- HgZn5Se6 (space group Pm), neutral Se vacancy (site 2 of 6), 24-atom cell: HSE06@PBE calculated maximum gap around the Fermi energy 1.547 eV, calculated energy separation between the highest filled and lowest empty states 1.547 eV
- Hf2ZrSnO8 (space group Pmmm), Nb_Hf defect (site 1 of 2), 1/4 substitution: GGA-PBEsol (remark: doubtful: the moment doesn't fit the electron count, so bands are partly filled on this k-mesh) calculated maximum gap around the Fermi energy 2.441 eV, calculated energy separation between the highest filled and lowest empty states 0.000 eV
- ordered In0.5Al0.5N (space group R3m): HSE06 hybrid DFT calculated maximum gap around the Fermi energy 1.949 eV, calculated energy separation between the highest filled and lowest empty states 1.949 eV [experimental value: In0.5Al0.5N (alloy, wurtzite, P63mc): optical gap = 2.56 eV (film, sputtered on sapphire, degenerate n-type 10^20-10^21 cm-3, Burstein-Moss shifted)]
- Al7P3As4 (space group C2), Mg_Al defect (site 2 of 4), 1/14 substitution: DFT-LDA calculated maximum gap around the Fermi energy 1.376 eV, calculated energy separation between the highest filled and lowest empty states 0.000 eV
- Sc2AlN3 (space group Immm), Ge_Al defect, -1.5% biaxial strain in the (001) plane (cubic {110}), 1 in 5 substituted: GGA-PBEsol (remark: doubtful) calculated maximum gap around the Fermi energy 0.408 eV
- AlIn3P2As2 (space group Pm), neutral Al vacancy, 32-atom cell: PBE+D3 (remark: doubtful: the moment doesn't fit the electron count, so bands are partly filled on this k-mesh) calculated maximum gap around the Fermi energy 0.678 eV, calculated energy separation between the highest filled and lowest empty states 0.000 eV
- ordered Ge0.25Si0.75O2 (space group C2), neutral Va_O defect (site 4 of 4), 24-site supercell: GGA-PBEsol calculated maximum gap around the Fermi energy 4.578 eV, calculated energy separation between the highest filled and lowest empty states 4.578 eV
- ordered CdS0.25Se0.25Te0.5 (space group R3m), neutral Va_Se defect, 32-site supercell: PBE0@PBE calculated maximum gap around the Fermi energy 1.632 eV, calculated energy separation between the highest filled and lowest empty states 1.632 eV
- ordered W0.5Mo0.5S2 (space group P-6m2), -3% biaxial strain in the (0001) plane: DFT-LDA calculated maximum gap around the Fermi energy 0.809 eV, calculated energy separation between the highest filled and lowest empty states 0.809 eV [experimental value: unstrained W0.5Mo0.5S2 (alloy, P63/mmc): band gap = 1.4 eV (photoluminescence at ambient conditions)]
- ordered Mg0.25Cd0.5Zn0.25Te (space group Amm2): HSE06 hybrid DFT calculated maximum gap around the Fermi energy 1.855 eV, calculated energy separation between the highest filled and lowest empty states 1.855 eV
- ordered Mg0.25Cd0.5Zn0.25O (space group Pm): HSE06@PBE calculated maximum gap around the Fermi energy 1.991 eV, calculated energy separation between the highest filled and lowest empty states 1.991 eV
- Hg2CdTe3 (space group C2), neutral Cd_Hg defect, biaxially strained by -1.2% in the (001) plane (ordered-cell indices), supercell of 24 atoms: HSE06@PBE calculated maximum gap around the Fermi energy 1.042 eV, calculated energy separation between the highest filled and lowest empty states 1.042 eV